{"compound": "TiHfCa2Sb4", "space_group": "P2/m", "method": "MACE-MPA-0 (machine-learned potential)", "remark": "without LO-TO splitting", "highest optical phonon frequency at Γ [1/cm]": 193}
{"compound": "Sc4As3S", "space_group": "Cmmm", "system": "under biaxial strain of +2% in the (001) plane, other dimensions fixed", "method": "DFT-r2SCAN", "remark": "without LO-TO splitting", "highest optical phonon frequency at Γ [1/cm]": 274}
{"compound": "HfSn2O6", "space_group": "P-31m", "system": "+1.2% uniaxial strain along [0001]", "method": "DFT (LDA)", "remark": "without LO-TO splitting", "highest optical phonon frequency at Γ [1/cm]": 720}
{"compound": "Al2Zr", "space_group": "P6/mmm", "system": "-1.5% uniaxial strain parallel to [1-100]", "method": "DFT-PBEsol", "remark": "without LO-TO splitting", "highest optical phonon frequency at Γ [1/cm]": 423}
{"compound": "Al2AgCuCo4", "space_group": "Cmmm", "system": "under biaxial strain of +4.5% in the (001) plane, other dimensions fixed", "method": "DFT-PBEsol", "remark": "without LO-TO splitting", "highest optical phonon frequency at Γ [1/cm]": 308}
{"compound": "Al2In5P4As3", "space_group": "R3m", "system": "(0001) in-plane biaxial strain of +0.8%", "method": "DFT-HSE06", "remark": "without LO-TO splitting", "highest optical phonon frequency at Γ [1/cm]": 438}
{"compound": "BeHg2CdTe4", "space_group": "I-4", "method": "DFT-r2SCAN", "remark": "without LO-TO splitting", "highest optical phonon frequency at Γ [1/cm]": 412}
{"compound": "B3N2P", "space_group": "I-4m2", "system": "at 3 GPa", "method": "DFT-r2SCAN", "remark": "without LO-TO splitting", "highest optical phonon frequency at Γ [1/cm]": 1061}
{"compound": "ScRhNiLi", "space_group": "F-43m", "method": "HSEsol", "remark": "without LO-TO splitting", "highest optical phonon frequency at Γ [1/cm]": 425}
{"compound": "black P", "space_group": "Cmce", "system": "strained +1.5% in shear between [100] and [001]", "measured": "unstrained P (orthorhombic A17 black phosphorus, Cmce): highest zone-centre phonon 467 cm⁻¹ (Raman)", "method": "HSE06+D3(BJ)", "remark": "without LO-TO splitting", "highest optical phonon frequency at Γ [1/cm]": 495}
{"compound": "InPt2MgBa", "space_group": "I-4m2", "method": "DFT-PBEsol", "remark": "without LO-TO splitting", "highest optical phonon frequency at Γ [1/cm]": 240}
{"compound": "SrPt2Al9", "space_group": "P6/mmm", "method": "DFT-PBEsol", "remark": "without LO-TO splitting", "highest optical phonon frequency at Γ [1/cm]": 509}
{"compound": "Al2GaBP4", "space_group": "P3m1", "method": "DFT-r2SCAN", "remark": "without LO-TO splitting", "highest optical phonon frequency at Γ [1/cm]": 700}
{"compound": "Ru2YB2", "space_group": "I4/mmm", "method": "DFT-PBEsol", "remark": "without LO-TO splitting", "highest optical phonon frequency at Γ [1/cm]": 586}
{"compound": "CoZrGe", "space_group": "P4/nmm", "method": "DFT-PBEsol", "remark": "without LO-TO splitting", "highest optical phonon frequency at Γ [1/cm]": 297}
{"compound": "Mg2Cd3HgS6", "space_group": "P3m1", "method": "DFT-PBEsol", "remark": "without LO-TO splitting", "highest optical phonon frequency at Γ [1/cm]": 378}
{"compound": "ZnAgAu2", "space_group": "P4/mmm", "method": "DFT-HSE06", "remark": "without LO-TO splitting", "highest optical phonon frequency at Γ [1/cm]": 167}
{"compound": "LaAgTe2", "space_group": "R-3m", "method": "DFT-PBEsol", "remark": "without LO-TO splitting", "highest optical phonon frequency at Γ [1/cm]": 120}
{"compound": "In2C3", "space_group": "C2/m", "method": "optPBE-vdW", "remark": "without LO-TO splitting", "highest optical phonon frequency at Γ [1/cm]": 1690}
{"compound": "AlRuSr2O6", "space_group": "Fm-3m", "system": "(001) in-plane biaxial strain of +1%", "method": "DFT-PBEsol", "remark": "not the ground state; without LO-TO splitting", "highest optical phonon frequency at Γ [1/cm]": 793}
{"compound": "AcScTeO6", "space_group": "P312", "system": "+1% uniaxial strain along [0001]", "method": "PBEsol+D3(BJ)", "remark": "without LO-TO splitting", "highest optical phonon frequency at Γ [1/cm]": 682}
{"compound": "CaLa2TiO6", "space_group": "R3", "system": "on the lattice of CaLa2HfO6", "method": "DFT-PBEsol", "remark": "without LO-TO splitting", "highest optical phonon frequency at Γ [1/cm]": 610}
{"compound": "Hg3La2Mg", "space_group": "P4/mmm", "method": "PET-OMAD-S (machine-learned potential)", "remark": "without LO-TO splitting", "highest optical phonon frequency at Γ [1/cm]": 175}
{"compound": "Hg4SeTe3", "space_group": "Amm2", "method": "PET-OMAD-S (machine-learned potential)", "remark": "without LO-TO splitting", "highest optical phonon frequency at Γ [1/cm]": 150}
{"compound": "LaAgF4", "space_group": "P4/mmm", "method": "DFT-r2SCAN", "remark": "without LO-TO splitting", "highest optical phonon frequency at Γ [1/cm]": 377}
{"compound": "In5AgSe8", "space_group": "P-42m", "method": "DFT-PBEsol", "remark": "without LO-TO splitting", "highest optical phonon frequency at Γ [1/cm]": 228}
{"compound": "PdTa4", "space_group": "Fmmm", "method": "DFT-r2SCAN", "remark": "without LO-TO splitting", "highest optical phonon frequency at Γ [1/cm]": 181}
{"compound": "Ba3Fe2S6", "space_group": "I4/mmm", "method": "DFT-r2SCAN", "remark": "not the ground state; without LO-TO splitting", "highest optical phonon frequency at Γ [1/cm]": 369}
{"compound": "PtRh4Ti5", "space_group": "P4/mmm", "method": "DFT-PBEsol", "remark": "without LO-TO splitting", "highest optical phonon frequency at Γ [1/cm]": 292}
{"compound": "Cu3Rh2IrMg6", "space_group": "C2/m", "system": "at 6 GPa", "method": "DFT-r2SCAN", "remark": "without LO-TO splitting", "highest optical phonon frequency at Γ [1/cm]": 366}
{"compound": "Al2PAs", "space_group": "P3m1", "system": "-1.2% biaxial strain in the (0001) plane", "method": "GFN1-xTB (tight binding)", "remark": "without LO-TO splitting", "highest optical phonon frequency at Γ [1/cm]": 400}
{"compound": "LuLaO3", "space_group": "P3m1", "system": "at 12 GPa", "method": "DFT-PBEsol", "remark": "without LO-TO splitting", "highest optical phonon frequency at Γ [1/cm]": 550}